| compound | space group | case | theory | remark | calculated VBM–CBM gap [eV] | measured |
|---|---|---|---|---|---|---|
| BiAs2InSe2Te4 | #6 | (001)-plane biaxial strain: +3% | hybrid DFT (HSE06) | - | 0.48 | - |
| Cr3Pt5 | #123 | at the lattice parameters of V3Pt5 | DFT-PBEsol | - | 0.00 | - |
| C28H18N2O2 | P21/c | at 3 GPa | HSE06+D3(BJ) | - | 0.77 | C28H18N2O2 (P21/c): optical gap = 1.7 eV (film, UV-vis absorption edge) |
| CsRb2ReO4 | #121 | - | B1WC | - | 2.87 | - |
| MgPtNiIn | F-43m | at 4 GPa | DFT (r2SCAN) | - | 0.00 | - |
| InGaAs2 | P3m1 | +1.6% biaxial strain in the (10-10) plane | hybrid DFT (HSE06) | - | 0.25 | unstrained Ga0.5In0.5As (alloy, F-43m): band gap = 0.81 eV |
| RbAlAsH | #186 | - | HSEsol | - | 2.65 | - |
| YScH2ClI3 | #156 | - | DFT (LDA) | - | 1.93 | - |
| TaPdTe4 | #8 | - | HSEsol | - | 0.00 | - |
| MgPbZnSe3 | P3m1 | - | TM | doubtful: the cell isn't fully relaxed | 0.32 | - |
| Hg5MgSe5Te | #25 | - | GAM | - | 0.00 | - |
| Cu9In4 | P-43m | at 2.5 GPa | DFT-PBEsol | - | 0.00 | - |
| Ba3WO6 | Fm-3m | at 15 GPa | DFT-PBEsol | - | 2.37 | - |
| CdHg4Se3STe | C2221 | -1% biaxial strain in the (010) plane | HSEsol | - | 0.00 | - |
| PbZrS3 | Pm-3m | - | hybrid DFT (HSE06) | - | 1.20 | - |
| zinc orthogermanate | #148 | uniaxially strained by -3% along [0001] | B3LYP | - | 4.19 | unstrained Zn2GeO4 (R-3): band gap = 4.4 eV (powder, diffuse reflectance) |
| La4Ru4AlGa | #5 | - | HSEsol | - | 0.00 | - |
| Sc4InAl2N7 | R-3m | at 3 GPa | hybrid DFT (HSE06) | - | 1.79 | - |
| Ag2IrBr6 | #225 | - | HSE12s | - | 0.00 | - |
| As4N6O | Pnnm | - | DFT-PBEsol | - | 2.24 | - |
| Al | P6/mmm | - | hybrid DFT (HSE06) | - | 0.00 | Al (phase not stated): band gap = 0 eV (a metal, no gap) |
| ZrIrGa5 | #123 | (001)-plane biaxial strain: -2% | DFT-PBEsol | - | 0.00 | - |
| NaUO4 | #166 | (0001)-plane biaxial strain: +2.4% | r²SCAN+SOC | - | 0.00 | - |
| MgLa4Ag2Zn | #166 | +1% strain along [0001], no Poisson relaxation | hybrid DFT (HSE06) | - | 0.00 | - |
| TaIr3Al2 | #123 | under 10 GPa pressure | TPSS | - | 0.00 | - |
| FePd2PtNi4 | Pmmm | - | BLYP | - | 0.00 | - |
| ScPtCo2 | #123 | +−+− spin arrangement | HISS | - | 0.00 | - |
| Ba3ZrTi2O9 | Pmm2 | +2% biaxial strain in the (010) plane | hybrid DFT (HSE06) | - | 3.60 | - |
| MoS2 | R-3m | - | rev-vdW-DF2 | - | 0.00 | - |
| TaVNi12Ga2 | #139 | - | DFT-PBEsol | - | 0.00 | - |
| PbSi3 | #156 | - | MS-PBEl | - | 0.00 | - |
| In2ScAl2N5 | I-4m2 | on the lattice of In2GaAl2N5 | DFT (r2SCAN) | - | 1.68 | - |